DFT results

- TaPt3 (space group Pmmn): PBE theoretical band gap 0.00 eV
- GaSe (space group C2/m): HSE06+D3 theoretical band gap 1.72 eV [expt.: GaSe (phase not stated): band gap 2.09 eV (298 K)]
- BaTa2Se4 (space group Cmm2): HSE06 theoretical band gap 0.89 eV
- SrBeGe2S6 (space group I4/mcm): r2SCAN theoretical band gap 1.23 eV
- CsTaF6 (space group Fm-3m): HSE06 theoretical band gap 8.82 eV
- Ba2CuTeO6 (space group I4/mmm): r2SCAN+rVV10 theoretical band gap 0.95 eV
- ordered CsSnI0.5Br2.5 (space group Pmc2_1): r2SCAN+rVV10 theoretical band gap 0.83 eV [expt.: CsSnI0.5Br2.5 (alloy, Pm-3m): band gap 1.71 eV (diffuse reflectance)]
- Ag3Co2F7 (space group C2/m): r2SCAN+U theoretical band gap 1.15 eV
- calcite-type MgCO3: HSE06 theoretical band gap 7.16 eV
- NaCl (space group P4_2/mnm): r2SCAN theoretical band gap 5.51 eV [expt.: NaCl (Fm-3m): band gap 8.5 eV]
- ordered PBr0.5Cl3.5 (space group Cm): r2SCAN+D4 theoretical band gap 2.57 eV
- MgRh6P4 (space group P-6m2): r2SCAN theoretical band gap 0.00 eV
- CsTaO3 (space group R3m): DD-r2SCANH with spin-orbit coupling theoretical band gap 5.39 eV
- FeZnSb (space group F-43m): r2SCAN theoretical band gap 0.00 eV
- HfVCN (space group P4/nmm): r2SCAN theoretical band gap 0.00 eV
- Gd2CdS4 (space group I-42d): PBE theoretical band gap 1.49 eV
- BeCN2 (space group P42/mmc): PBE theoretical band gap 3.50 eV
- W2Mo2ReC5 (space group P-6m2): PBE theoretical band gap 0.00 eV
- Pa8Ni6In (space group R-3): HSE06 theoretical band gap 0.00 eV
- AlHSe (space group P-1): r2SCAN+rVV10 theoretical band gap 2.92 eV
- KZnP (space group P63/mmc): HSE06 theoretical band gap 1.76 eV
- Na4InBr5 (space group I4/m): HSEsol theoretical band gap 3.10 eV
- CsRb2Rh (space group Fm-3m): HSE06 theoretical band gap 0.67 eV
- Fe2S (space group Cmcm): r2SCAN+rVV10 theoretical band gap 0.00 eV
- PdTa2S6 (space group C2/m): HSE06 theoretical band gap 0.31 eV [expt.: PdTa2S6 (C2/m): band gap 0.82 eV (nanostructure, 3 layers)]
- strontium-intercalated graphite (SrC6): r2SCAN theoretical band gap 0.00 eV [expt.: band gap 0 eV (a metal, no gap)]
- CsCuCd2Te3 (space group P222_1): HSE06 theoretical band gap 2.33 eV
- MgCr2O2Cl4 (space group P21/c): r2SCAN+rVV10 theoretical band gap 1.56 eV
- SrMo2O4 (space group P21/m): r2SCAN+U theoretical band gap 2.76 eV
- Y4Rh9Si5 (space group R-3m): r2SCAN theoretical band gap 0.00 eV
- Tl2SiS3 (space group C2/m): r2SCANh theoretical band gap 2.79 eV [expt.: Tl2SiS3 (P-1): band gap 2.6 eV]
- Rb2NaLuF6 (space group P21/c): HSE06 theoretical band gap 8.46 eV